Calculated properties

Compound & Space group & Case & Theory & Remark & Highest optical phonon frequency at Γ [cm⁻¹] & experimental value \\
\hline
BrTeY & Pmmn & - & rVV10 & without LO-TO splitting & 190 & - \\
AsNbP2Ta2 & Amm2 & -1% uniaxial strain along [001] & DFT-HSE06 & without LO-TO splitting & 386 & - \\
Sr3Ca3SnS8 (strontium calcium tin sulfide) & R-3m & -1.5% uniaxial strain along [11-20] & DFT-r2SCAN & without LO-TO splitting & 277 & - \\
intermetallic Ti2Pt & I4/mmm & - & DFT-r2SCAN & without LO-TO splitting & 330 & - \\
SnSi3 (tin silicide) & Imm2 & -0.8% uniaxial strain along [001] & GFN1-xTB (tight binding) & without LO-TO splitting & 462 & - \\
InGa5P3Sb3 & P3m1 & -2% biaxial strain in the (11-20) plane & PET-MAD-S 1.6 (machine-learned potential) & without LO-TO splitting & 377 & - \\
CsInS2 (cesium indium sulfide) & I-4m2 & - & DFT-r2SCAN & without LO-TO splitting & 287 & - \\
intermetallic FeIn & P4/mmm & - & AM05 & without LO-TO splitting & 216 & - \\
Mg2PbSiSb4 & I-4 & - & PET-OMat-S (machine-learned potential) & without LO-TO splitting & 315 & - \\
PtCuAl & P-3m1 & - & DFT-PBEsol & without LO-TO splitting & 311 & - \\
C5PbSi4 & I-4 & - & DFT-PBEsol & without LO-TO splitting & 808 & - \\
kesterite Ag2S4SiZn & - & - & DFT-HSE06 & without LO-TO splitting & 504 & - \\
NaAg2ScCl6 (sodium silver scandium chloride) & R-3 & +1% uniaxial strain along [1-100] & DFT-PBEsol & without LO-TO splitting & 280 & - \\
half-Heusler BiCoZr & - & -2% uniaxial strain along [110] & DFT-r2SCAN & without LO-TO splitting & 227 & - \\
Sn2PbSSeTe & I4mm & - & DFT-r2SCAN & without LO-TO splitting & 195 & - \\
Mg2S4SeZn3 & I-4m2 & - & DFT-PBEsol & without LO-TO splitting & 395 & - \\
TaW7 & P4/mmm & - & DFT-r2SCAN & without LO-TO splitting & 222 & - \\
Au2CdGeS3Se & Cm & - & DFT-PBEsol & without LO-TO splitting & 361 & - \\
AsCa2MgSb & Cmc2_1 & - & DFT-PBEsol & without LO-TO splitting & 279 & - \\
Pb4GeSn3 & Cm & - & DFT (LDA) & without LO-TO splitting & 192 & - \\
3R-NbSe2 & R3m & - & GFN1-xTB (tight binding) & doubtful: it relaxed to a cell whose proportions differ from the given one's by over 8%; without LO-TO splitting & 269 & - \\
famatinite (Cu3S4Sb) & - & -1% uniaxial strain along [100] & SevenNet-l3i5 (machine-learned potential) & without LO-TO splitting & 307 & Cu3S4Sb (I-42m): highest zone-centre phonon = 340 cm⁻¹ (nanostructure, micro-Raman) \\
intermetallic ZrPt2Ga & P6_3/mmc & - & DFT-r2SCAN & without LO-TO splitting & 218 & - \\
CGeSi2 & Fmm2 & - & DFT (LDA) & without LO-TO splitting & 704 & - \\